Computed values

- Mg$_{3}$ZnSeS$_{2}$Te [Pmm2, No. 25], Pmm2 ordered phase, 57% dissimilar pairs: r2SCAN cell volume per atom 25.0 Å³ per atom
- MoCo$_{5}$Si$_{4}$ [P4/mmm, No. 123]: MACE-MPA-0 (machine-learned potential) arithmetic mean of the Voigt and Reuss shear moduli 97.58 GPa, Hill Young's modulus E$_{H}$ 259.2 GPa, elastic modulus C$_{11}$ 319.6 GPa, elastic modulus C$_{12}$ 197.2 GPa, elastic modulus C$_{13}$ 217.9 GPa, elastic modulus C$_{33}$ 372.4 GPa
- GaAl$_{2}$N$_{3}$ [P3m1, No. 156]: HSE06@PBE calculated direct band gap 4.343 eV; vs experiment: GaAl2N3 (alloy, P63mc): band gap 4.87 eV (film, optical transmittance and reflectance)
- ZrScTi$_{2}$Ni$_{8}$Zn$_{4}$ [I4/mmm, No. 139]: PET-OMat-S (machine-learned potential) arithmetic mean of the Voigt and Reuss shear moduli 37.92 GPa, Hill Young's modulus E$_{H}$ 104.6 GPa, elastic modulus C$_{11}$ 162.3 GPa, elastic modulus C$_{12}$ 134.2 GPa, elastic modulus C$_{13}$ 135.1 GPa, elastic modulus C$_{33}$ 162.3 GPa
- Sr$_{2}$GeO$_{2}$Te$_{2}$ [C2/m, No. 12]: HSE06 calculated electronic band gap 1.35 eV
- ScPt5Sb [P4/mmm], +2.4% uniaxial strain along [100]: PBEsol N(E) within ~0.2 eV of E$_{F}$ 0.157 states/eV per atom, E$_{strained}$ − E$_{unstrained}$ 5.021 meV per atom, σ$_{uniaxial}$ (tensile > 0) 4.029 GPa
- InAl2C [P63/mmc]: AM05 formation enthalpy 0.03 eV/atom
- Si$_{3}$Ge$_{5}$O$_{16}$ [P1, No. 1], P = 6 GPa: HSE06 (remark: doubtful) orientationally averaged effective hole mass (harmonic average) 3.949 mₑ
- Hf2Sn3Se10 [C2/m]: r²SCAN+D3(BJ) formation enthalpy -0.84 eV/atom
- La$_{2}$NiHfO$_{6}$ [R$\bar{3}$, No. 148]: HSE06 (remark: not the ground state) formation enthalpy -3.16 eV/atom
- YSe [P6$_{3}$mc, No. 186]: LDA (remark: doubtful: it includes the strain energy of another functional's geometry) relative energy (rocksalt phase = 0) 618.3 meV per atom
- Fe2PtNi9 [Cmmm]: EAM (force field) cell volume per atom 11.1 Å³ per atom
- Hf$_{3}$NiP [Cmcm, No. 63]: BEEF-vdW formation enthalpy -0.66 eV/atom
- Fe$_{7}$Co [Pmmm, No. 47]: PBEsol (remark: without LO-TO splitting) top zone-centre optical mode 333 cm⁻¹
- RuNi$_{4}$Si$_{5}$ [Cmmm, No. 65]: PET-OMat-S (machine-learned potential) (remark: without LO-TO splitting) top zone-centre optical mode 346 cm⁻¹
- Ti$_{4}$CN$_{3}$ [Cmmm, No. 65], [010] axis strained uniaxially by +1.6%: r2SCAN unit cell dimension a 6.011 Å, unit-cell edge length b 8.667 Å, length of lattice vector c 3.002 Å, calculated density 5.212 g/cm^3, average nearest-neighbor distance ⟨d$_{NN}$⟩ 2.123 Å, d$_{min}$(Ti–first shell) 2.118 Å
- TlGaF$_{6}$ [R$\bar{3}$, No. 148], lattice parameters set to InGaF$_{6}$ values: evGW@r²SCAN calculated electronic band gap 7.39 eV
- La$_{2}$Rh$_{3}$Al [R$\bar{3}$m, No. 166]: WC cell volume per atom 18.8 Å³ per atom
- PdTa$_{2}$O$_{6}$ [Cmmm, No. 65]: LDA (remark: doubtful: it includes the strain energy of another functional's geometry) formation enthalpy -2.45 eV/atom
- Bi2InS4I [C2/m]: PBEsol cell volume per atom 26.5 Å³ per atom
- NaMnO$_{2}$ [P2/c, No. 13]: HSE06 calculated electronic band gap 3.45 eV
- MnAlSi [Pnma, No. 62]: HSEsol cell volume per atom 11.5 Å³ per atom
- C$_{4}$H$_{8}$N$_{2}$O$_{2}$Se [P$\bar{1}$, No. 2]: GW (G₀W₀@r²SCAN) calculated electronic band gap 4.97 eV
- Ti$_{2}$NbSb [Ama2, No. 40], ε$_{biax}$ = -2.25% in the (001) plane, all other strains zero: PET-OMat-S (machine-learned potential) E$_{strained}$ − E$_{unstrained}$ 15.98 meV per atom, average in-plane normal stress (+ tensile, − compressive) -6.663 GPa
- Ti$_{2}$Al$_{7}$ [Fmmm, No. 69]: HSE06 (remark: doubtful: it includes the strain energy of another functional's geometry) formation enthalpy -0.21 eV/atom
- AlFeO3 [R-3c]: rigid-ion Morse (force field) cell volume per atom 9.4 Å³ per atom; vs experiment: AlFeO3 (Pna21): volume 9.85 Å³/atom (298 K, diffraction)
- TiPtCo$_{2}$ [P2$_{1}$/m, No. 11]: LDA N(E) within ~0.2 eV of E$_{F}$ 1.084 states/eV per atom, spin polarization near the Fermi level -44.67 %, largest local magnetic moment (spin contribution) 1.131 Bohr magnetons
- Sr$_{2}$CoPd$_{3}$Zn$_{4}$ [P$\bar{4}$m2, No. 115]: PET-OMat-S (machine-learned potential) compression modulus 70 GPa
- AuNCO [Pm]: G0W0+BSE median optical transition energy 4.724 eV
- Mn$_{2}$Co$_{21}$B$_{6}$ [Fm$\bar{3}$m, No. 225], P = 3 GPa: r2SCAN cell volume per atom 9.6 Å³ per atom
- Ca$_{2}$HfFeO$_{6}$ [Fm$\bar{3}$m, No. 225], lattice parameters set to Ba$_{2}$HfFeO$_{6}$ values: LDA N(E) within ~0.2 eV of E$_{F}$ 0.382 states/eV per atom, spin polarization near the Fermi level -99.80 %, largest local magnetic moment (spin contribution) 1.675 Bohr magnetons
- In$_{6}$GaSb$_{7}$ [R3, No. 146]: r²SCAN+rVV10 cell volume per atom 33.7 Å³ per atom